## rhombohedral K₃B₆O₁₀Br [R3m, rhombohedral], using the r²SCAN-relaxed structure
B3LYP results
computed VBM–CBM gap: 6.94 eV

## CsCl-type CsBr [Pm-3m]
BEEF-vdW results
remark: without LO-TO splitting
ω_max(Γ): 54 1/cm
measured: highest zone-centre phonon = 76.39 cm⁻¹ (measured phonon dispersion)

## NaInO2 [R-3m]
DFT-r2SCAN results
ΔEf: -1.87 eV per atom

## tetragonal Sc₂Co [I4/mcm, tetragonal]
optB86b-vdW results
a-axis lattice constant: 6.233 Å
lattice constant c: 5.584 Å
measured: a = 6.377, c = 5.618 Å (X-ray diffraction)

## rhombohedral lanthanum aluminum oxide
rev-vdW-DF2 results
effective isotropic shear modulus μ: 97.5 GPa
polycrystalline Young's modulus E: 250 GPa
isotropic Poisson's ratio: 0.281
C11: 328 GPa
C12: 139 GPa
C13: 99.4 GPa
measured: C11 = 337 GPa (Brillouin scattering and ultrasound), C12 = 151 GPa (Brillouin scattering and ultrasound), C13 = 93 GPa (Brillouin scattering and ultrasound)

## Mo2N [I41/amd]
revPBE results
ΔEf: -0.17 eV per atom
measured: formation enthalpy = -69.61 kJ/mol (powder, 298 K, combustion calorimetry)

## tetragonal lithium yttrium fluoride [I4₁/a, tetragonal]
BEEF-vdW results
a-axis lattice constant: 5.252 Å
lattice constant c: 10.926 Å
measured: a = 5.175, c = 10.74 Å (scheelite type)

## monoclinic copper oxysulfate [C2/m, monoclinic]
r²SCAN+U results
computed minimum direct energy gap: 1.96 eV